First-principles data

At the DFT-PBEsol level, CaSb2ZrO6 in R3 shows a density of 4.922 g/cm^3, an average nearest-neighbor distance ⟨dNN⟩ of 2.046 Å, an a of 5.989 Å, a c of 15.34 Å and a mean Zr-site bond distance (CN = 6) of 2.123 Å.
At the optB88-vdW level, SnZnSe2 in P63mc shows a minimum optical phonon frequency ω_min at the Γ point (imaginary modes negative) of 24.51 cm-1.
According to DFT-PBEsol, the zinc titanium fluoride ZnTiF₆ in P1̄ has a cell volume per atom of 13.8 Å³/atom.
According to MACE-MPA-0 (machine-learned potential), intermetallic SrCaLa₂Rh in P4/mmm has a c44 of 11.38 GPa, a Poisson's ratio (Hill) of 0.313, a longitudinal sound velocity vl (polycrystalline) of 3.454 km/s, a polycrystalline shear wave velocity of 1.802 km/s and a θD from elastic constants of 178.4 K.
At the TASK level, Y2In2GaN5 in R-3m shows an average electron effective mass of 0.19 m_0.
According to SevenNet-0 (machine-learned potential), intermetallic Hf₂Mn₃Ir in R3̄m (-3% biaxial strain in the (11-20) plane) (remark: not the ground state; doubtful: it relaxed to a cell whose proportions differ from the given one's by over 8%) has a cell volume per atom of 14.4 Å³/atom.
According to DFT-PBEsol, ordered RuGe₀.₄Si₀.₆ in P4/mmm has a density of electronic states g(E) within roughly 0.2 eV on either side of the Fermi level of 0.145 states/eV per atom, a Hill shear modulus of 104.7 GPa, a polycrystalline Young's modulus (Hill) of 277.0 GPa, a c11 of 500.1 GPa, a c12 of 136.5 GPa and a c13 of 148.5 GPa.
At the DFT-HSE06 level, the vanadium tungsten germanide VWGe in P6̄2m (remark: doubtful: it includes the strain energy of another functional's geometry) shows a formation enthalpy of -0.04 eV atom⁻¹.
According to rVV10, Pd₂Te₂IBr₃ in Pm has a formation enthalpy of -0.54 eV atom⁻¹.
According to vdW-DF, intermetallic LaIr₂Ga₂ in I4/mmm has a density of electronic states g(E) within roughly 0.2 eV on either side of the Fermi level of 0.454 states/eV per atom.
According to DD-r2SCANH, the strontium oxide SrO₂ in Cmcm (on the lattice of CaO2) has a computed E_gap of 6.50 eV.
According to optB88-vdW, CaMgAsBr in P4/nmm has an average electron effective mass of 0.26 m_0.
Experimentally, GeO2 (P42/mnm) has a volume of 9.26 Å³/atom (diffraction). According to OFR2, rutile GeO₂ has a cell volume per atom of 9.4 Å³/atom.
According to DFT-PBEsol, SrAlSiP₃ in P2₁ has a cell volume per atom of 23.1 Å³/atom.
According to PET-OMat-S+D3(BJ) (machine-learned potential), KHI₂ in P6₃/mmc has a formation enthalpy of -0.94 eV atom⁻¹.
At the revTPSS level, SnB₂TiSe₆ in R3̄ shows an average electron effective mass of 0.35 m_0.